r²SCAN run on Sr2Ag12In5 in R-3m, #166 finished: volume per atom = 21.4 Å³/atom
r2SCAN+U run on K6CoF8 in R-3m, #166 finished: volume per atom = 18.8 Å³/atom
r²SCAN run on Y5Zn4Ga in P4/mmm, #123 finished: volume per atom = 22.7 Å³/atom
r²SCAN run on HfCo4B in P6/mmm, #191 finished: volume per atom = 11.4 Å³/atom
r²SCAN run on ordered Sr0.5Ca0.5Pt5 in Pmmm, #47 finished: volume per atom = 18.4 Å³/atom
r2SCAN+rVV10 run on Tl4Y3PuTe8 in R-3m finished: volume per atom = 34.4 Å³/atom
r2SCAN+rVV10 run on Sr3SbSe4 in I4/mmm, #139 finished: volume per atom = 29.5 Å³/atom
r²SCAN run on Tl3Zn2SnF9 in P-3m1, #164 finished: volume per atom = 15.9 Å³/atom
r2SCAN+rVV10 run on (H3O)SbBr6·2H2O in P21/c, #14 finished: volume per atom = 17.6 Å³/atom
r2SCAN+U+rVV10 run on MgFe2Br8 in C2/m, #12 finished: volume per atom = 30.3 Å³/atom
r²SCAN run on Ru2CrSb in Fm-3m finished: volume per atom = 14.9 Å³/atom
r²SCAN run on LaMgZn10 in Pmmm, #47 finished: volume per atom = 17.0 Å³/atom
r²SCAN run on Rb2Zr3OF12 in R-3m, #166 finished: volume per atom = 14.3 Å³/atom; vs observed: volume = 14.16 Å³/atom (diffraction)
r2SCAN+rVV10 run on CsYSnI6 in P312, #149 finished: volume per atom = 49.3 Å³/atom
r²SCAN run on WNi12Sn3 in P4/mmm finished: volume per atom = 12.3 Å³/atom
r2SCAN+rVV10 run on SrPb3S4 in Cmmm, #65 finished: volume per atom = 26.5 Å³/atom
r²SCAN run on Y3Pt2AuZn3 in P-62m, #189 finished: volume per atom = 19.8 Å³/atom
r2SCAN+rVV10 run on Tl2Pu2Br7 in Cmmm, #65 finished: volume per atom = 34.2 Å³/atom
r²SCAN run on TmPtGa in Pnma, #62 finished: volume per atom = 18.7 Å³/atom
r²SCAN run on LaRuGa5 in P4/mmm finished: volume per atom = 19.5 Å³/atom
r²SCAN run on K2LiCrH6 in P-3m1 finished: volume per atom = 14.0 Å³/atom
r²SCAN run on TiMnFe in Imma, #74 finished: volume per atom = 13.4 Å³/atom
r²SCAN run on Hf2MnCo in P4/mmm, #123 finished: volume per atom = 15.6 Å³/atom
r²SCAN run on Ti4Pd15Au in P4/mmm, #123 finished: volume per atom = 14.9 Å³/atom